Calculated properties

We ran PBE0 on Pt2Si [#139] and found that its lattice parameter along the a axis is 3.949 Å and its unit-cell edge length c is 5.886 Å. Experiment gives it a = 3.933, c = 5.91 Å (α, ZrH2 type, at 34 at.% Si).
We ran PBE+D3 on Sr2CaWO6 [P21/c] and found that its lattice parameter along the a axis is 5.755 Å, its b is 5.887 Å, its unit-cell edge length c is 10.024 Å and its lattice parameter β is 125.18 °. In experiments on it, a = 5.77, b = 5.854 Å (powder X-ray diffraction, on the paper's own axes).
We ran DFT-PBE on N8Si5Sr2 [#31] and found that its lattice parameter along the a axis is 5.747 Å, its b is 6.877 Å and its unit-cell edge length c is 9.403 Å.
We ran MS2 on monoclinic LaO4P and found that its lattice parameter along the a axis is 6.474 Å, its b is 7.087 Å, its unit-cell edge length c is 8.261 Å and its lattice parameter β is 126.18 °. Measurements on it find a = 6.839, b = 7.075, c = 6.508 Å (monazite, P21/n setting, powder XRD, on the paper's own axes).
We ran vdW-DF-cx on AgSe2Tl [#162] and found that its lattice parameter along the a axis is 10.119 Å and its unit-cell edge length c is 7.473 Å. In the lab, AgSe2Tl (P-31m) shows a = 9.7, c = 8.25 Å (298 K).
We ran revPBE+D3 on TmAu2 [I4/mmm] and found that its lattice parameter along the a axis is 3.624 Å and its unit-cell edge length c is 8.891 Å. Measurements on it find a = 3.648, c = 8.9 Å (MoSi2 type).
We ran RPBE on CeRhAs [Pnma] and found that its lattice parameter along the a axis is 7.698 Å, its b is 4.436 Å and its unit-cell edge length c is 7.309 Å. Experiment gives it a = 7.535, b = 4.308, c = 7.365 Å (diffraction, on the paper's own axes).
When chalcopyrite CuInTe2 is calculated with RPBE, the lattice parameter along the a axis is 6.378 Å and the unit-cell edge length c is 12.811 Å. When CuInTe2 (I-42d) is measured, a = 6.17 Å (chalcopyrite, 300 K).
When CsCuS3Zr [#63] is calculated with optB88-vdW, the lattice parameter along the a axis is 3.790 Å, the b is 15.344 Å and the unit-cell edge length c is 9.862 Å. When it is measured, a = 3.781 Å (single crystal, 293 K, single-crystal X-ray diffraction, on the paper's own axes).
When SrB4O7 [Pmn21] is calculated with BLYP, the lattice parameter along the a axis is 10.922 Å, the b is 4.506 Å and the unit-cell edge length c is 4.317 Å. In experiments on it, a = 10.711, b = 4.427, c = 4.235 Å (diffraction, on the paper's own axes).
When CsCl-type HfRu is calculated with MS2, the lattice parameter along the a axis is 3.209 Å. When it is measured, a = 3.225 Å (diffraction).
When Ba3Gd2P4S16 [#60] is calculated with r2SCAN+D3, the lattice parameter along the a axis is 19.126 Å, the b is 10.268 Å and the unit-cell edge length c is 12.652 Å. In the lab, it shows a = 19.127, b = 10.28, c = 12.648 Å (293 K, diffraction, on the paper's own axes).